DFT results

[optB88-vdW] monoclinic SnPtS₄ (C2/m): calculated smallest direct gap = 1.181 eV
[LDA] cubic BaTaO₃ (Pm-3m): incompressibility = 211 GPa
[GGA-PBE] trigonal Ga₂AlPAs₂ (P3m1), +2.4% strain applied along the [0001] axis: elastic strain energy = 5.176 meV atom⁻¹, uniaxial stress (tension positive) = 3.030 GPa
[r²SCAN] rhombohedral lead zirconate titanate 50/50 (R3m): effective mass of electrons = 1.34 m0
[rSCAN] tetragonal Mn₃Co₃GaGe (P4mm), +2% strain applied along the [001] axis: net magnetization = 1.57 Bohr magnetons per atom
[PBE+D3(BJ)] trigonal W₂S₃Se (P3m1): D_calc = 8.367 g cm⁻³, mean NN distance = 2.430 Å, a = 3.183 Å, unit-cell parameter c = 12.28 Å, average distance from the W site to its 6 nearest neighbors = 2.440 Å
[GGA-PBE] PbBr2 (P42/mnm): D_calc = 5.116 g cm⁻³, mean NN distance = 3.064 Å, a = 7.180 Å, unit-cell parameter c = 4.621 Å, average distance from the Br site to its 3 nearest neighbors = 3.064 Å [experiment: PbBr2 (Pnma): density = 6.66 g/cm³]
[MACE-MPA-0 (machine-learned potential)] tetragonal HfWO₄ (P4/mmm), -0.75% strain applied along the [001] axis: volume = 10.8 Å³/atom
[r²SCAN] monoclinic GeSi₇ (Cm), at a pressure of 2 GPa: volume = 20.0 Å³/atom
[GGA-PBE] orthorhombic SnSi₃C₄ (Amm2), +1.5% strain applied along the [001] axis: volume = 11.9 Å³/atom
[HSE] gallium(II) selenide, 2D form, lattice parameters set to GaTe values: electron affinity χ = 4.34 eV
[r²SCAN] MnFeCoSn (F-43m): net magnetization = 1.51 Bohr magnetons per atom [experiment: saturation moment per atom = 1.025 μB (5 K, SQUID-VSM magnetometry)]
[r²SCAN] orthorhombic CaCrFeO₄ (Pmmn): net magnetization = 0.00 Bohr magnetons per atom
[r²SCAN] monoclinic AlB₃N₂As₂ (Cm), lattice parameters set to AlB₃N₂P₂ values: calculated smallest direct gap = 0.316 eV
[GGA-PBE] tetragonal YScAl₂O₆ (I-42m): formation energy from the elements = -3.19 eV atom⁻¹
[GGA-PBEsol] In2PAs (P3m1): volume = 26.8 Å³/atom